AuAsO2 (#166); PET-OMat-S (machine-learned potential); volume 14.9 Å³/atom
HgZnTe2 (R3m), on the lattice of CdZnTe2; PET-MAD-S 1.6 (machine-learned potential); G_VRH 17.57 GPa; polycrystalline Young's modulus (Hill) 46.44 GPa; C11 68.10 GPa; C12 29.97 GPa; C13 28.35 GPa; C33 83.06 GPa
YGaO3 (#155); DFT (PBEsol); formation energy from the elements -2.65 eV per atom
delafossite CuTaN2 (R-3m), -0.8% biaxial strain in the (10-10) plane; RPBE+U; computed lowest direct band-gap energy E_dir 1.316 eV
PbSb2Te4 (#166), +4.5% (0001) biaxial strain; r²SCAN+rVV10; cell length a 4.564 Å; c lattice constant 40.16 Å; ρ 6.608 g/cm3; mean distance to the closest neighbouring atom 3.139 Å; smallest first-neighbour distance of antimony 3.062 Å; longest Sb bond length in the first coordination shell 3.235 Å [lab value: unstrained PbSb2Te4 (R-3m): a = 4.35, c = 41.712 Å (X-ray diffraction)]
MnFePt6 (#123); WC; electronic density of states near the Fermi level (within about 0.2 eV) 0.828 states/eV per atom; electron spin polarization in an energy window around EF 1.12 %; highest spin magnetic moment among all atomic sites 3.657 μ_B
ordered Sn0.2Ge0.8S0.2Se0.8 (#12), +0.5% (001) biaxial strain; DFT (PBEsol); volume 22.0 Å³/atom
Au3Ag2Cu2Al2 (#156), under 1.5 GPa; DFT-LDA; electronic density of states near the Fermi level (within about 0.2 eV) 0.272 states/eV per atom
RbLaHf2O6 (#123); DFT (PBEsol); volume 13.7 Å³/atom
orthorhombic magnesium germanium nitride, +1% (001) biaxial strain; vdW-DF-cx; computed lowest direct band-gap energy E_dir 2.681 eV [lab value: MgGeN2 (Pna21): band gap = 4.28 eV (film, optical transmittance)]
Ca2SbNbO6 (#123); MACE-MPA-0 (machine-learned potential); frequency of the lowest Γ-point optical mode (negative values denote imaginary frequencies) -160.1 cm⁻¹
ordered CdS0.5Te0.5 (#156); PET-OMat-S+D3(BJ) (machine-learned potential); volume 29.8 Å³/atom
ZrTaSi2 (#123); DFT (PBEsol); formation energy from the elements -0.40 eV per atom
ordered Ge0.5Si0.5O2 (#71); DFT (PBEsol); formation energy from the elements -2.22 eV per atom
Ga8N7As (#216); DFT (PBE); ρ 5.800 g/cm3; mean distance to the closest neighbouring atom 2.015 Å; cell length a 9.424 Å; average distance from the N site to its 4 nearest neighbors 2.015 Å
Al5InTe3Se3, nanosheet, strained +2% along both in-plane axes; DFT (PBEsol) (remark: doubtful); EA 3.83 eV